DFT (r2SCAN) gives hexagonal Ta₂NbC₃ (P6̄m2) (-2% uniaxial strain along [0001]) a mass per unit volume of 10.46 g cm⁻³ and a mean transverse strain ε_trans of 0.449 %. PET-OMat-S (machine-learned potential) gives orthorhombic HfZr₂Ti₂N₅ (Immm) (remark: without LO-TO splitting) a highest optical phonon frequency at Γ of 574 cm-1. MACE-MPA-0+D3(BJ) (machine-learned potential) gives monoclinic BaSrSb₄O₁₂ (P2/m) a ΔEf of -2.16 eV/atom. PW91 gives zinc-blende SiGe a mean atomic volume of 21.9 Å^3/atom. DFT-LDA gives orthorhombic nickel germanide (Pnma) (on the lattice of NiSi) a N(E) within ~0.2 eV of EF of 0.229 states/eV per atom. rev-vdW-DF2 predicts that trigonal ZrSSe (P3m1) has a mass per unit volume of 4.711 g cm⁻³, a ⟨dNN⟩ of 2.608 Å, a lattice parameter along the a axis of 3.709 Å, a lattice constant c of 5.984 Å and an average Zr-site bond length (6 nearest neighbors) of 2.632 Å. r2SCAN+rVV10 predicts that SnHfS2Se2 (P3m1) has a calculated min. direct gap of 1.638 eV. DFT-LDA gives trigonal YScGa₂O₆ (P3̄m1) (-3% biaxial strain in the (10-10) plane) a calculated min. direct gap of 3.147 eV. DFT (PBE) predicts that tetragonal yttrium tantalate (P4̄m2) has a calculated min. direct gap of 2.793 eV. As measured, YTaO4 (C2/c) has a band gap of 5.0 eV (transmittance). DFT (PBEsol) gives orthorhombic ZnSnPAs (I2₁2₁2₁) a longest As–X distance (X = first-shell neighbor) of 2.601 Å. PBE+D3(BJ) predicts that hexagonal zinc telluride (P6₃mc) (+2.4% biaxial strain in the (0001) plane) has a mean atomic volume of 29.0 Å^3/atom. When unstrained ZnTe (P63mc) is measured, the volume is 27.59 Å³/atom (diffraction). DFT (r2SCAN) predicts that orthorhombic WReO₆ (Pmma) (+3% uniaxial strain along [100], other dimensions held) has a N(E) within ~0.4 eV of EF of 0.138 states/eV per atom. SevenNet-0 (machine-learned potential) gives orthorhombic Zr₃AlN (Cmcm) (-1.5% biaxial strain in the (001) plane) an energy relative to the unstrained structure of 4.922 meV per atom and an avg. in-plane stress (+ = tension) of -3.050 GPa. SevenNet-0 (machine-learned potential) gives Ba3Ti2SnO9 (Cmmm) (+0.75% biaxial strain in the (010) plane) a mean atomic volume of 13.8 Å^3/atom. DFT (PBE) predicts that orthorhombic MnFe₆Pt (Cmmm) has a N(E) within ~0.2 eV of EF of 0.990 states/eV per atom, an electron spin polarization in an energy window around EF of 15.93 % and a maximum atom-resolved spin moment of 2.516 Bohr magnetons. LAK gives orthorhombic RuNbO₄ (Cmmm) a N(E) within ~0.2 eV of EF of 0.340 states/eV per atom, an electron spin polarization in an energy window around EF of -71.23 % and a maximum atom-resolved spin moment of 0.974 Bohr magnetons. DFT (PBEsol) predicts that nitratine (NaNO3) (R-3c) (+2.4% biaxial strain in the (0001) plane) (remark: without LO-TO splitting) has a highest optical phonon frequency at Γ of 1408 cm-1. Experimentally, NaNO3 (R-3c) has a highest zone-centre phonon of 1384 cm⁻¹ (powder, film, micro-Raman). DFT (PBE) predicts that Bi2RuFeO6 (R3) has a total magnetic moment per atom of 0.40 μB per atom. GFN1-xTB (tight binding) gives w-indium nitride (-2.25% biaxial strain in the (10-10) plane, other dimensions held) (remark: without LO-TO splitting) a highest optical phonon frequency at Γ of 454 cm-1. When InN (F-43m) is measured, the highest zone-centre phonon is 457 cm⁻¹ (film, Raman scattering). DFT (r2SCAN) predicts that tetragonal PbAl₂ZrO₆ (P4/mmm) has a mean atomic volume of 10.2 Å^3/atom. DFT (PBEsol) gives Zr2Ti3N5 (R-3m) (at 4.5 GPa) a calculated band gap Eg of 0.00 eV. DFT (PBE) gives monoclinic Ru₂IrNi (P2/m) (at 10 GPa) a mean atomic volume of 12.9 Å^3/atom. hybrid DFT (HSE06) predicts that brookite titanium dioxide (Pbca) (-2% uniaxial strain along [001]) has a calculated min. direct gap of 3.766 eV. In the lab, unstrained TiO2 (brookite, Pbca) shows a band gap of 3.3 eV. DFT-LDA predicts that monoclinic Ba₂SrTi₃O₉ (Pm) (+1.6% biaxial strain in the (001) plane) has a calculated min. direct gap of 2.474 eV. SevenNet-l3i5 (machine-learned potential) gives tetragonal BaPb₂Sn₃O₉ (P4/mmm) (+1.5% uniaxial strain along [110]) an energy relative to the unstrained structure of 2.018 meV per atom and a uniaxial stress (tension positive) of 3.012 GPa. HSE06@PBE gives tetragonal CaMgNH (I4̄m2) a calculated min. direct gap of 3.067 eV. DFT (r2SCAN) predicts that InGaTe3 (P63/mmc) has a mean atomic volume of 32.3 Å^3/atom. optB88-vdW predicts that orthorhombic AlB₃N₄ (Pmm2) has an effective mass of electrons of 0.88 m0. DFT (PBEsol) predicts that monoclinic BaLaBiCl₈ (C2) (+2% uniaxial strain along [010]) has a mean atomic volume of 25.9 Å^3/atom. DFT-LDA gives BaSrZrSnO6 (F-43m) (-2% biaxial strain in the (001) plane) a mass per unit volume of 6.691 g cm⁻³, a ⟨dNN⟩ of 2.171 Å, a min. Sn–1NN distance of 1.987 Å, a longest Sn–X distance (X = first-shell neighbor) of 2.058 Å and a relative change in the (001) interplanar spacing of 1.220 %. DFT (PBE) gives cubic cesium thallium trichloride (Fm3̄m) (+2% uniaxial strain along [111], other dimensions held) a hole effective mass (harmonic mean over directions) of 0.663 m0, an energy relative to the unstrained structure of 0.752 meV per atom and a uniaxial stress (tension positive) of 0.301 GPa. PET-OMat-S (machine-learned potential) predicts that rhombohedral GdIr₃ (R3̄m) (remark: without LO-TO splitting) has a highest optical phonon frequency at Γ of 226 cm-1.